WC predicts that the (001) surface of α-GaBr2 in Pnna (15.0 Å film) has a valence band maximum below the vacuum level of 6.5 eV.
DFT (PBEsol) predicts that indium on the silver site (site 2 of 2) in Ag3PSe4 in No. 31 (1 in 12) has a ΔE_sub of 0.1 eV.
HSE06 hybrid DFT gives the (100) surface of SrScAs in P4/nmm (19.1 Å film) an electronic density of states near the Fermi level (within about 0.2 eV) of 0.485 states/eV per atom.
DFT (PBEsol) gives the Rh-Co-Ni compound RhCo2Ni in No. 156 a net spin moment of 1.2 μB per atom.
r2SCAN meta-GGA gives silicon on the aluminum site in MAX-phase Ti2AlN (1 in 8) an electronic density of states near the Fermi level (within about 0.4 eV) of 0.418 states/eV per atom.
DFT (PBEsol) gives antimony on the bismuth site in Ca-Cu-Bi compound CaCuBi in No. 129 (1 in 8) a ΔE_sub of -0.5 eV.
Stillinger-Weber (force field) gives the (010) surface of Cd5S2Se2Te in Cm (8.6 Å film) a specific surface energy of 0.8 J/m2.
vdW-DF-cx gives a slab cut parallel to the (10-11) plane of Ta-Cr compound Ta7Cr6 (about 8 Å thick, with W for the outermost Cr) a workfunction of 4.4 eV.
MS-PBEl predicts that the (100) surface plane of Sr-Nb-Ir compound SrNbIr in No. 129 (9.1 Å film) (remark: doubtful: it includes the strain energy of another functional's geometry) has a specific surface energy of 1.4 J/m2.
r2SCAN meta-GGA gives the (010) surface plane of scandium gallium aluminum nitride Sc2GaAlN4 in No. 12 (6.1 Å film) a specific surface energy of 2.3 J/m2.
HSE06 hybrid DFT gives the (010) surface plane of Ca-La-Ni-Ga compound CaLa2Ni4Ga2 in No. 12 (4.1 Å film) a workfunction of 2.9 eV.
DFT (PBEsol) gives the barium strontium oxide BaSrO2 in No. 123 a G_VRH of 45.76 GPa, a Hill-averaged Young's modulus of 116.2 GPa, a C11 of 143.0 GPa, a C12 of 59.72 GPa, a C13 of 49.27 GPa and a C33 of 154.9 GPa.
r2SCAN+SOC predicts that a neutral gallium vacancy in Ti-Pd-In-Ga compound Ti2Pd2InGa in No. 187 (36-atom cell) has an electronic density of states near the Fermi level (within about 0.4 eV) of 0.706 states/eV per atom.
r2SCAN meta-GGA predicts that the potassium gallium antimonide KGaSb4 in No. 62 has a cell parameter a of 10.53 Å, a b-axis lattice constant of 4.242 Å and a c lattice constant of 17.97 Å. Experimentally, KGaSb4 (Pnma) has a = 10.347, b = 4.201, c = 17.807 Å (synchrotron powder XRD, on the paper's own axes).
MS-B86bl predicts that the niobium silicide Nb3Si2 in No. 127 has an enthalpy of formation of -0.6 eV per atom.
HSE06 hybrid DFT gives chlorine on the sulfur site (3-fold site) in barium lanthanum copper sulfide Ba2LaCu5S6 in No. 12 (1 in 12) (remark: doubtful: it includes the strain energy of another functional's geometry) a ΔE_sub of 0.8 eV.